Calculated properties

rev-vdW-DF2 predicts that CdCl2-type cobalt(II) chloride (-0.75% biaxial strain in the (0001) plane) has a largest single-site spin moment (m_max) of 2.477 μ_B, an energy difference ΔE with respect to the unstrained lattice of 0.853 meV atom⁻¹ and an average in-plane stress (tensile positive) of -0.697 GPa. In the lab, unstrained CoCl2 (rhombohedral, R-3m) shows an ordered moment of 3.1 μB (for Co, neutron diffraction). DFT (PBE) predicts that SnSi2CGe2 in Imm2 (+2.4% biaxial strain in the (100) plane) has a cell volume per atom of 20.4 Å³ per atom. mBJ predicts that wurtzite GaAs in P63mc has a calculated band gap of 1.51 eV. In the lab, GaAs (cubic, F-43m) shows a band gap of 1.4 eV (298 K). rev-vdW-DF2 gives spinel zirconium(IV) nitride (on the lattice of Sn3N4) a calculated minimum vertical band gap of 0.668 eV. Experiment gives unstrained Zr3N4 (cubic (c-Zr3N4), I-43d) a band gap of 1.6 eV. DFT (PBE) predicts that PtPdSi₂ in Pmn2₁, No. 31 has a cell volume per atom of 15.2 Å³ per atom. PW91 predicts that titanium orthosilicate in Cmmm, No. 65 has a calculated minimum vertical band gap of 1.111 eV. PBEsol+D3(BJ) gives Na₄SnO₃ in Cc, No. 9 (-0.8% biaxial strain in the (100) plane) a cell volume per atom of 15.8 Å³ per atom. DFT (PBEsol) gives BaSrZn₂O₂S₂ in Amm2, No. 38 (-1.5% biaxial strain in the (001) plane) a distance from oxygen to the furthest atom in its first coordination sphere of 1.969 Å and a strain component in the direction normal to (001) of 1.299 %. SevenNet-0 (machine-learned potential) predicts that Gd₂CuS₄ in I4/mmm, No. 139 has an E_form of -1.36 eV/atom. DFT (PBEsol) gives TaTi₃Si₄ in Pmmm, No. 47 (-0.8% uniaxial strain along [100]) a cell volume per atom of 14.4 Å³ per atom. DFT-LDA predicts that LaYSc₂O₆ in Cm, No. 8 has a length of lattice vector a of 13.19 Å, a b-axis length of 3.422 Å, a c of 6.341 Å, a mass per unit volume of 5.426 g/cm^3, an average nearest-neighbor distance ⟨dNN⟩ of 2.085 Å and a conventional unit-cell parameter β of 117.8 degrees. r2SCAN+rVV10 predicts that La₂Co₃ in Cmce, No. 64 (+1.6% uniaxial strain along [001]) has a net magnetization of 0.50 Bohr magnetons per atom. DFT-LDA gives InGaN2 in P-4m2 (+1% biaxial strain in the (001) plane) an energy difference ΔE with respect to the unstrained lattice of 1.578 meV atom⁻¹ and an average in-plane stress (tensile positive) of 1.901 GPa. RPBE gives antiperovskite Co₃ZnN (spins ferromagnetic) an average DOS within approximately ±0.4 eV of the Fermi level of 0.869 states/eV per atom, a spin polarisation of the electronic states near the Fermi level of -37.61 % and a largest single-site spin moment (m_max) of 1.026 μ_B. DFT (PBEsol) gives L12 TiCo₃ in Pm-3m, No. 221 (remark: doubtful) a net magnetization of 0.63 Bohr magnetons per atom. DFT (PBE) predicts that VCoNiSi6 in I4mm (+3% biaxial strain in the (001) plane) has a length of lattice vector a of 3.732 Å, a c of 18.27 Å, a mass per unit volume of 4.398 g/cm^3, an average nearest-neighbor distance ⟨dNN⟩ of 2.351 Å, a minimum first-shell distance around Ni of 2.341 Å and a distance from nickel to the furthest atom in its first coordination sphere of 2.357 Å. PET-OMat-S (machine-learned potential) predicts that InGaMgO₄ in R3m, No. 160 (+3% biaxial strain in the (0001) plane) has an energy difference ΔE with respect to the unstrained lattice of 15.94 meV atom⁻¹ and an average in-plane stress (tensile positive) of 6.709 GPa. SevenNet-l3i5 (machine-learned potential) gives lutetium niobate in P-4m2, No. 115 (remark: without LO-TO splitting) a highest phonon wavenumber at q = 0 (without LO–TO splitting) of 650 cm^-1. DFT (PBEsol) predicts that RbKAl₂F₈ in Cmmm, No. 65 has a length of lattice vector a of 7.192 Å, a b-axis length of 7.193 Å, a c of 6.241 Å, a mass per unit volume of 3.400 g/cm^3 and an average nearest-neighbor distance ⟨dNN⟩ of 1.979 Å. r2SCAN meta-GGA predicts that Fe₅CoSe₆ in P-3m1, No. 164 (+1.5% uniaxial strain along [11-20], other dimensions held) (remark: doubtful: the cells may be in different spin or electronic states, so their differences needn't come from the stated change) has an average DOS within approximately ±0.4 eV of the Fermi level of 0.922 states/eV per atom, a spin polarisation of the electronic states near the Fermi level of -34.67 % and a largest single-site spin moment (m_max) of 3.030 μ_B. RPBE+D3 gives PbSnPSb in R3m, No. 160 a calculated minimum vertical band gap of 0.750 eV. DFT (PBE) predicts that TiO2 in Pnma has a cell volume per atom of 17.0 Å³ per atom. Experimentally, TiO2 (P42/mnm) has a volume of 10.41 Å³/atom (diffraction). r2SCAN meta-GGA predicts that Sn₃SiGe₄ in Cm, No. 8 (+0.5% biaxial strain in the (001) plane) has an energy difference ΔE with respect to the unstrained lattice of 0.443 meV atom⁻¹ and an average in-plane stress (tensile positive) of 0.541 GPa. r2SCAN meta-GGA predicts that TaWCo₆ in P4/mmm, No. 123 (on the lattice of TaWRu6) has an average nearest-neighbor distance ⟨dNN⟩ of 2.700 Å and a ⟨dNN⟩ (Co site, 12-fold coordination) of 2.729 Å.